First-principles data

We ran r2SCAN0 on beryllonite (NaBePO4) and found that its calculated band gap is 8.95 eV.
We ran revPBE+D3 on wurtzite ZnO and found that its calculated band gap is 0.85 eV. As measured, it has a band gap of 3.37 eV (powder, 10 K, photoluminescence).
We ran G0W0@PBE on Hg3AsS4Br [P6_3mc] (at the r²SCAN equilibrium geometry) and found that its calculated band gap is 2.46 eV. As measured, it has a band gap of 2.43 eV (optical absorption).
When NZP-type RbTi2(PO4)3 is calculated with revPBE, the calculated band gap is 2.60 eV.
When Ba5Ta4O15 [P-3m1] (at the r²SCAN equilibrium geometry) is calculated with DD-RSH-CAM with spin-orbit coupling, the calculated band gap is 5.55 eV. In the lab, it shows an optical gap of 4.06 eV (undoped).
When zinc-blende CdS [F-43m] is calculated with HSE06+D3, the calculated band gap is 2.20 eV. As measured, it has a band gap of 2.42 eV (sphalerite, 298 K).
We ran PBE0 on Cs3Nb2AsSe11 [Cc] (on the r2SCAN+rVV10 structure) and found that its calculated band gap is 2.60 eV.
We ran r2SCAN-L on tetragonal BaC2 [I4/mmm] and found that its calculated band gap is 1.76 eV.
We ran DD-RSH-CAM with spin-orbit coupling on Ba2ZnWO6 [Fm-3m] (on the r2SCAN structure) and found that its calculated band gap is 5.51 eV.
When KAg2PS4 [I-42m] (at the r²SCAN equilibrium geometry) is calculated with evGW0, the calculated band gap is 2.68 eV. In experiments on KAg2PS4 (I-42m), the band gap is 2.92 eV (powder, optical absorption edge).
When Na2CdSnS4 [C2] (at the r2SCAN+rVV10 geometry) is calculated with G0W0@r2SCAN, the calculated band gap is 3.62 eV.
When MnI2 [P-3m1] is calculated with B3LYP (remark: it relaxed far from the starting structure), the calculated band gap is 3.92 eV. In experiments on MnI2 (P-3m1), the band gap is 4.4 eV (film, 1 layer, scanning tunnelling microscopy and spectroscopy).